crystal  space group  case  experiment  functional  result
ZrVC2  P4/mmm, No. 123  -  -  DFT-PBEsol  lattice constant a 3.144 Å; lattice constant c 4.375 Å; density 6.382 g/cm³; mean distance to the nearest neighbour 2.188 Å; shortest distance from V to its first shell of neighbours 2.188 Å; longest distance from V to its first shell of neighbours 2.223 Å
PbSi3Ge4  P3m1, No. 156  -  -  DFT (LDA)  density of states within about 0.4 eV of the Fermi level 0.162 states/eV per atom
ordered AlP0.5As0.5  Cm, No. 8  -  -  PBE+D4  calculated smallest direct gap 1.831 eV
MgGeN2 (magnesium germanium nitride)  P3m1, No. 156  biaxially strained by -0.5% in the (0001) plane  -  DFT-PBEsol  energy relative to the unstrained cell 0.661 meV/atom; mean in-plane stress, positive in tension -1.621 GPa
Fe3CoNi2  C2/m, No. 12  uniaxial strain ∥ [001]: +2%  -  DFT-PBE  longest distance from Ni to its first shell of neighbours 2.560 Å; mean transverse strain -0.662 %
4H-SiC  P63mc  -  electron mass = 0.4 m_e (4H, per valley with 3 valleys, used for Richardson constant on (0001))  DFT-PBEsol  mean electron mass 0.35 m_e
MnFeGe2  P2_1, No. 4  uniaxial strain ∥ [100]: -1.6%  -  DFT (LDA)  net moment 0.73 μB/atom
CsNiVF6  Imma, No. 74  -  -  PBE+U  volume 16.3 Å³/atom
ordered Mg0.75Zn0.25O  P4/mmm, No. 123  under uniaxial strain of -3.6% in the [001] direction, other dimensions fixed  -  DFT-PBE  energy relative to the unstrained cell 12.36 meV/atom; uniaxial stress, positive in tension -11.73 GPa
LaMnO3 (lanthanum manganite)  Pm-3m, No. 221  under 2 GPa  LaMnO3 (Pnma) at ambient pressure: volume = 12.14 Å³/atom (diffraction)  CHGNet 0.3.0 (machine-learned potential)  volume 12.1 Å³/atom
CdTe (cadmium telluride)  -  -  band gap = 1.56 eV (zincblende, 300 K)  DFT-r2SCAN  calculated band gap 1.15 eV
Sn2GeMgO4  -  nanosheet, +1.6% uniaxial strain along the shortest lattice vector  -  r2SCAN+rVV10  hole mass (harmonic mean over directions) 4.071 m_e; energy relative to the unstrained cell 0.969 meV/atom; uniaxial stress, positive in tension 0.578 N/m
Pd2Cu3  P4/mmm, No. 123  +2.25% shear, axes [110] and [001]  -  PET-MAD-S 1.6 (machine-learned potential)  energy relative to the unstrained cell 1.921 meV/atom; shear stress 2.169 GPa
SnBi2Se4  I-4m2, No. 119  -  -  DFT-r2SCAN  volume 29.3 Å³/atom
InAlO3  C2/m, No. 12  -  -  HSE06@PBE  calculated smallest direct gap 4.398 eV
Ga2AlNP2  Imm2  -  -  DFT-PBEsol  hole mass (harmonic mean over directions) 0.211 m_e